DFT results

lonsdaleite-type Sn, -1.5% biaxial strain parallel to (0001); DFT-HSE06; mean atomic volume 34 Å³/atom [measured: unstrained Sn (I41/amd): volume = 27.05 Å³/atom (diffraction)]
Sc9Hf2Zr (Immm), -2.25% uniaxial strain along [010], other dimensions held; rev-vdW-DF2; near-Fermi-level density of states (DOS, window half-width ≈ 0.4 eV) 1.534 states/eV per atom
Sc2CdIn (No. 225); DFT-r2SCAN; calculated bandgap 0.0 eV
SnGeSi4 (Cm); DFT-PBEsol; vt (polycrystal) 3.670 km/s; elastic Debye temperature θD 428.9 K
Nb2IrPt5 (I4/mmm), -3% uniaxial strain along [100]; DFT-HSE06 (remark: without LO-TO splitting); ω_max(Γ) 199 cm⁻¹
WMo2Se2Te4 (No. 156), -2% biaxial strain parallel to (0001); r2SCAN+rVV10+SOC; E_strain 11.19 meV/atom; average in-plane normal stress (+ tensile, − compressive) -3.762 GPa
ordered Ge0.25Si0.75 (No. 187); DFT-HSE06; calculated lowest direct bandgap 1.344 eV
ordered BeS0.5Te0.5 (No. 122), +2.4% biaxial strain parallel to (001); DD-RSH-CAM; calculated lowest direct bandgap 3.071 eV